Computed values

Measurements on FePd3 (Pm-3m) find an ordered moment of 2.73 μB (ordered AuCu3 type, for Fe). Calculations on L12 FePd3 with DFT-PBEsol yield a near-Fermi-level density of states (DOS, window half-width ≈ 0.2 eV) of 0.818 states/eV per atom, an avg. Fermi velocity vF of 3.125 10⁵ m/s, a spin polarization around the Fermi energy of -43.05 % and a maximum local spin moment of 3.372 Bohr magnetons.

Calculations on HfTiCN (space group No. 123) (+1% biaxial strain in the (001) plane) with DFT-PBE yield a near-Fermi-level density of states (DOS, window half-width ≈ 0.2 eV) of 0.296 states/eV per atom, an avg. Fermi velocity vF of 6.628 10⁵ m/s, a ΔE vs. the undeformed cell of 4.158 meV atom⁻¹ and an average in-plane stress (tensile positive) of 6.025 GPa.

Calculations on Ru2AsS (space group No. 25) with DFT-PBEsol yield a near-Fermi-level density of states (DOS, window half-width ≈ 0.2 eV) of 0.512 states/eV per atom and an avg. Fermi velocity vF of 3.587 10⁵ m/s.

With r²SCAN+rVV10, we obtain for Li2LaIn (space group Fm-3m) (on the lattice of Li2LuIn) (remark: doubtful) a near-Fermi-level density of states (DOS, window half-width ≈ 0.2 eV) of 0.209 states/eV per atom and an avg. Fermi velocity vF of 4.179 10⁵ m/s.

With DFT (LDA), we obtain for GaCu3 (space group No. 221) a near-Fermi-level density of states (DOS, window half-width ≈ 0.2 eV) of 0.280 states/eV per atom and an avg. Fermi velocity vF of 11.12 10⁵ m/s.

With DFT-PBE, we obtain for Nb2VCN2 (space group No. 187) (on the lattice of TaNb2CN2) a near-Fermi-level density of states (DOS, window half-width ≈ 0.2 eV) of 0.483 states/eV per atom.

Calculations on PdCo5Ge2Si (space group No. 38) with DFT-PBEsol yield a near-Fermi-level density of states (DOS, window half-width ≈ 0.2 eV) of 0.876 states/eV per atom, a spin polarization around the Fermi energy of -47.43 % and a maximum local spin moment of 1.025 Bohr magnetons.

Calculations on KAlNb2O6 (space group I-42m) with DFT-PBEsol yield a near-Fermi-level density of states (DOS, window half-width ≈ 0.2 eV) of 0.507 states/eV per atom.

Calculations on β1-AlCu3 with LAK yield a near-Fermi-level density of states (DOS, window half-width ≈ 0.2 eV) of 0.265 states/eV per atom and an avg. Fermi velocity vF of 12.01 10⁵ m/s.

Calculations on MnFeCo2 (space group P4mm) (-0.5% uniaxial strain along [100]) with WC (remark: doubtful) yield a near-Fermi-level density of states (DOS, window half-width ≈ 0.2 eV) of 1.375 states/eV per atom, an avg. Fermi velocity vF of 2.652 10⁵ m/s, a spin polarization around the Fermi energy of -18.26 %, a maximum local spin moment of 1.843 Bohr magnetons, a ΔE vs. the undeformed cell of 0.376 meV atom⁻¹ and a stress along the uniaxial loading direction (positive for tension) of -1.811 GPa.

Calculations on eta2-CuAl (started as P-1) with DFT-r2SCAN yield a near-Fermi-level density of states (DOS, window half-width ≈ 0.2 eV) of 0.199 states/eV per atom and an E − E(C2/m) of -0.60 meV atom⁻¹.

Calculations on CoPt2Si6 (space group I4/mmm) with DFT (LDA) yield a near-Fermi-level density of states (DOS, window half-width ≈ 0.2 eV) of 0.168 states/eV per atom.